Simulation summary

formula; space group; experiment; functional; result
cubic RuMgLiGe; F-43m; -; r²SCAN; magnetic moment 0.00 μB/atom
hexagonal GaAu5 (21-30) surface; P63/mcm; -; r²SCAN; γ_surf 0.75 J/m2
hexagonal Ir3YB2; P6/mmm; Ir3YB2 (C2/m): volume 13.18 Å³/atom (diffraction); r²SCAN; V/N 13.4 Å³/atom
tetragonal OsLuGe; I4/mmm; -; r²SCAN; "density 12.79 g/cm^3; decomposition energy ΔE_d (compound minus competing phases) 461 meV atom⁻¹; E_coh 5.61 eV per atom; total density of states (TDOS) at E_F 0.66 per eV per atom"
tetragonal Rh4NdB4; P42/nmc; -; r²SCAN; "density 9.29 g/cm^3; decomposition energy ΔE_d (compound minus competing phases) 49 meV atom⁻¹; total density of states (TDOS) at E_F 0.52 per eV per atom"
orthorhombic SnHfO4; Pmmm; -; r2SCAN+rVV10; electron effective mass m* 0.34 m0
rhombohedral Ti3As2S6; R-3m; -; r2SCAN+rVV10; enthalpy of formation -1.23 eV per atom
LaN; R3m; LaN (Fm-3m): formation enthalpy -301.5 kJ/mol (298 K); BEEF-vdW; enthalpy of formation -1.30 eV per atom
tetragonal Zr2As3Se; P4/nmm; -; r²SCAN; "density 6.88 g/cm^3; decomposition energy ΔE_d (compound minus competing phases) 48 meV atom⁻¹; E_coh 4.82 eV per atom; total density of states (TDOS) at E_F 0.32 per eV per atom"
system with formula Ga3InSb4; -; -; VASP (HSE06, coarse mesh); "radiative B coefficient 0.522 10⁻¹⁰ cm³/s; log10 of the direct hole Auger coefficient C_p -26.95 cm⁶/s; min(E_X, E_L) − E_Γ 0.351 eV"
tetragonal calcium yttrium aluminate; I4mm; -; r²SCAN; "electronic contribution to the dielectric constant 3.81; lowest optical phonon frequency ω_opt(Γ) 128 cm⁻¹; wavenumber of the highest vibrational mode at the Brillouin zone center with TO–LO splitting 867 cm⁻¹"
NV⁻ defect with cap-site Ge in 3.55% ¹³C diamond strained by (−1%, −1%, +0.5%); -; -; VASP (PBE) and PyCCE; "isotropic hyperfine coupling of ¹³C at C1 105 MHz; nuclear memories per centre 1.04; spin dephasing time T_2* 0.881 µs; Hahn-echo T2 0.284 ms"
hexagonal scandium orthoaluminate; P63/mmc; -; r2SCAN+rVV10; magnetic moment 0.00 μB/atom
cubic Bi2Pt3Se2; I213; -; r²SCAN; "density 12.09 g/cm^3; decomposition energy ΔE_d (compound minus competing phases) 22 meV atom⁻¹; E_coh 4.15 eV per atom; total density of states (TDOS) at E_F 0.22 per eV per atom"
germanium pair defect in GaN; -; -; VASP (HSE06 on PBE+U geometries); "defect level position above E_v 1.568 eV; luminescence photon energy 1.37 eV; radiative electron capture coefficient 1.26 10⁻¹³ cm³/s"
triclinic Ca9Sr2O11; P-1; -; r²SCAN; enthalpy of formation -3.15 eV per atom